First-principles data

GGA-PBEsol gives MgPdTe4 (space group P21/c) (-0.5% biaxial strain in the (010) plane) a longest distance from Te to its first shell of neighbours of 2.969 Å and a strain normal to the (010) plane of 0.511 %.
LDA predicts that TiMoRu2N2 (space group No. 99) has a density of 9.051 g/cm³, a mean distance to the nearest neighbour of 1.986 Å, a lattice constant a of 2.947 Å, a lattice constant c of 7.899 Å and a mean distance from the Ti site to its first shell of neighbours of 1.930 Å.
GW (G0W0 from LDA) gives Cu2O (space group Pn-3m) a theoretical smallest direct gap of 1.372 eV. Experiment gives it a band gap of 2.1 eV (direct).
r²SCAN predicts that Ta3Zr2NbN3 (space group No. 8) ((001) biaxial strain, ε = +1.5%) has a density of states within about 0.2 eV of the Fermi level of 0.321 states/eV per atom, an energy relative to the unstrained cell of 8.684 meV/atom and a mean in-plane stress, positive in tension of 6.489 GPa.
LDA gives PbMgSeTe (space group No. 160) (remark: doubtful: it includes the strain energy of another functional's geometry) a formation energy of -0.58 eV/atom.
PBE+D3(BJ) predicts that InGa3Se4 (space group P3m1) (+1% biaxial strain in the (0001) plane) has a strain normal to the (0001) plane of -0.682 %.
LDA predicts that cubic PbHfO3 (Pmmm prior to relaxation) has a theoretical band gap of 2.38 eV. Measurements on PbHfO3 (perovskite, Pbam) find a band gap of 3.4 eV (optical measurement).
rev-vdW-DF2 predicts that Ge2SbAsTe5 (space group No. 156) (-1.6% uniaxial deformation along [1-100]) has an energy relative to the unstrained cell of 1.436 meV/atom and a uniaxial stress, positive in tension of -1.179 GPa.
GGA-PBEsol gives Ti2SiGe (space group P21/m) a lattice constant a of 5.022 Å, a lattice constant b of 3.633 Å, a lattice constant c of 13.42 Å, a density of 5.420 g/cm³, a mean distance to the nearest neighbour of 2.500 Å and a β of the conventional cell of 100.4 °.
SevenNet-0+D3(BJ) (machine-learned potential) gives In5Ga3Se5S3 (space group Pm) (remark: without LO-TO splitting) a highest zone-center phonon of 295 cm-1.
GGA-PBEsol predicts that Na2HCl (space group No. 166) ((0001) biaxial strain, ε = +3%) has a strain normal to the (0001) plane of -1.821 %.
r²SCAN predicts that a two-dimensional (2D) nanosheet of HfTiZr2Te8 (remark: doubtful: it includes the strain energy of another functional's geometry) has a formation energy of -0.95 eV/atom.
GGA-PBE gives Cr4Co8Ga3Al (space group No. 166) a lattice constant a of 4.042 Å and a lattice constant c of 39.62 Å.
GGA-PBEsol predicts that ordered Hf0.25Zr0.75O2 (space group No. 121) (+1% uniaxial deformation along [110]) has a volume of 11.1 Å³/atom.
r²SCAN predicts that RuTiCN (space group No. 186) (pressure: 2 GPa) has a volume of 10.5 Å³/atom.
GGA-PBE predicts that a sheet of Cu3GeSe4 has a density of states within about 0.2 eV of the Fermi level of 0.295 states/eV per atom.
SevenNet-l3i5 (machine-learned potential) gives InAlPSb (space group No. 160) (remark: without LO-TO splitting) a highest zone-center phonon of 417 cm-1.
PET-OMat-S (machine-learned potential) predicts that perovskite BaZrS3 (space group No. 62) ((010) biaxial strain, ε = -1.5%) has a volume of 24.9 Å³/atom.
SevenNet-l3i5 (machine-learned potential) predicts that TiVO4 (space group No. 113) (-3% uniaxial deformation along [110]) has a volume of 10.3 Å³/atom.
r²SCAN predicts that B2 LiHg (+1.5% uniaxial deformation along [110]) has a lowest optical phonon at the zone centre (negative if imaginary) of 256.9 cm⁻¹.
TPSS gives ordered Si0.5Sn0.5 (space group No. 225) (remark: doubtful: it includes the strain energy of another functional's geometry) an energy relative to the P-3m1 structure of 70.49 meV/atom.
MACE-MPA-0 (machine-learned potential) predicts that Ti4Si3Ge (space group Fmmm) has a formation energy of -0.51 eV/atom.
rev-vdW-DF2 gives PtPd4 (space group R-3m) a density of states within about 0.2 eV of the Fermi level of 1.985 states/eV per atom.
r²SCAN predicts that ScAu2MnO4 (space group No. 164) has a density of states within about 0.2 eV of the Fermi level of 0.216 states/eV per atom, a spin polarisation near the Fermi level of 99.70 % and a largest spin moment on one atom of 3.943 μB.
revPBE predicts that SiP2O7 (space group No. 176) (P63 before optimization) (remark: doubtful: it includes the strain energy of another functional's geometry) has a formation energy of -2.02 eV/atom.
GGA-PBEsol predicts that WGeSi (space group No. 107) has a formation energy of -0.21 eV/atom.
GGA-PBEsol predicts that Na3F2Cl (space group No. 15) has a mean electronic relative permittivity of 2.163 and a long-wavelength refractive index (mean over directions) of 1.471.
PET-OMat-S (machine-learned potential) predicts that WReS2Se2 (space group No. 187) (remark: doubtful: it includes the strain energy of another functional's geometry) has a formation energy of -0.40 eV/atom.
LDA predicts that Ag2CuSn (space group No. 11) (+4.5% (100) biaxial strain, out-of-plane dimension fixed) has a theoretical band gap of 0.00 eV.
MACE-MPA-0+D3(BJ) (machine-learned potential) gives ordered Mg0.75Zn0.25O (space group No. 123) (pressure: 5 GPa) (remark: without LO-TO splitting) a highest zone-center phonon of 587 cm-1.
GGA-PBEsol gives PdNi2 (space group No. 164) (remark: doubtful) a density of states within about 0.2 eV of the Fermi level of 1.679 states/eV per atom and a largest spin moment on one atom of 0.736 μB.
r2SCAN+D3(BJ) predicts that Mo2SSe2Te (space group Pm) (-1% uniaxial strain along [010]) has an energy relative to the unstrained cell of 1.198 meV/atom and a uniaxial stress, positive in tension of -1.754 GPa.